Simulation summary

O4TaTi (space group I-4m2, no. 119), under uniaxial strain of +1% in the [100] direction by GGA-PBE -> c-axis lattice parameter 9.874 Å, ρ_calc 6.364 g/cm^3, average nearest-neighbor distance ⟨dNN⟩ 1.997 Å, smallest first-neighbour distance of oxygen 1.984 Å, largest O–ligand distance in the first coordination shell 2.116 Å, average transverse strain -0.457 %
Ga2GeO7Si (space group Cm, no. 8) by r²SCAN+D3(BJ)-ATM (remark: doubtful) -> hole effective mass (harmonic mean over directions) 2.109 m_e
α-Ga2O3 (space group R-3c, no. 167), biaxially strained by +1.2% in the (0001) plane by GGA-PBEsol -> average volume per atom 9.9 Å3/atom [observed: unstrained Ga2O3 (C2/m): volume = 10.44 Å³/atom (273 K, diffraction)]
Si6TaTiV (space group P2, no. 3), biaxially strained by +1% in the (100) plane by GGA-PBEsol -> calculated band gap 0.00 eV
fluorite O2Ti by r2SCAN meta-GGA -> calculated band gap 1.51 eV [observed: O2Ti (anatase, I41/amd): band gap = 3.2 eV (bulk)]
ordered MgGe0.5Sn0.5O3 (space group Cc, no. 9), biaxially strained by +1.5% in the (100) plane by HSE06 hybrid DFT -> calculated band gap 3.82 eV
ordered ScGa0.5Al0.5O3 (space group Cm, no. 8), at 7.5 GPa by GW (G₀W₀@PBE) -> calculated band gap 5.90 eV
PdPtSi2Ti2 (space group Pmn21, no. 31), under uniaxial strain of -1.2% in the [001] direction by r2SCAN meta-GGA -> average volume per atom 14.7 Å3/atom
PtSe6SnW (space group P3m1, no. 156), at 2 GPa by r²SCAN+rVV10 (remark: doubtful) -> density of states within about 0.2 eV of the Fermi energy 0.167 states/eV per atom
tetragonal GaMn3 by DFT-LDA -> magnetization M 0.35 μB/atom [observed: saturation moment per atom = 0.25 μB (tetragonal D0_22, approximate value)]
ordered PbHf0.5Ti0.5O3 (space group P4mm, no. 99) by SevenNet-0 (machine-learned potential) -> G_VRH 43.05 GPa, modulus of elasticity (Hill average) 112.9 GPa, relative energy vs. the Amm2 polymorph -10.39 meV atom⁻¹
ordered Mg0.5Zn0.5Te (space group Cm, no. 8) by r2SCAN meta-GGA -> average volume per atom 31.1 Å3/atom
Li8PbO6 (space group R-3), at 2.5 GPa by SevenNet-l3i5 (machine-learned potential) -> average volume per atom 9.3 Å3/atom [observed: Li8PbO6 (R-3) at ambient pressure: volume = 9.24 Å³/atom (diffraction)]
ordered YNi4Ga0.5Al0.5 (space group Cmmm, no. 65) by GGA-PBEsol -> average volume per atom 13.6 Å3/atom
ordered PbS0.5Se0.5 (space group R-3m, no. 166), biaxially strained by +0.5% in the (0001) plane by GGA-PBE -> ΔE vs. the undeformed cell 0.340 meV atom⁻¹, average in-plane stress (σxx + σyy)/2 (tensile > 0) 0.378 GPa
TaSnS4, sheet, +1.2% biaxial strain in its plane by GGA-PBE (remark: doubtful) -> ΔE vs. the undeformed cell 2.447 meV atom⁻¹
CdI6Pb2 (space group P3m1, no. 156) by rev-vdW-DF2 -> CBM effective mass 0.61 m_e
Ag3AuIn3Sb (space group Pmm2, no. 25) by r2SCAN meta-GGA -> density of states within about 0.2 eV of the Fermi energy 0.324 states/eV per atom
chalcopyrite AlCuTe2, +2.4% strain along the [110] axis, no transverse cell relaxation by GGA-PBEsol -> lowest Γ-point phonon frequency excluding acoustic modes (imaginary reported as negative) 53.14 cm^-1
TlCoRhF6 (space group P42nm) by PBE+U -> magnetization M 0.33 μB/atom
ZrTa6C7 (space group R-3m), +1.5% biaxial strain in the (0001) plane by PET-OMat-S (machine-learned potential) -> ΔE vs. the undeformed cell 8.332 meV atom⁻¹, average in-plane stress (σxx + σyy)/2 (tensile > 0) 7.714 GPa
CSn (space group R3m, no. 160), biaxially strained by -1.5% in the (0001) plane by GGA-PBE -> average volume per atom 16.0 Å3/atom
MgBi2Se4, sheet by GGA-PBE -> calculated minimum direct energy gap 1.498 eV
GeSSe, sheet, on the lattice of SnSSe by GLLB-SC -> CBM effective mass 0.35 m_e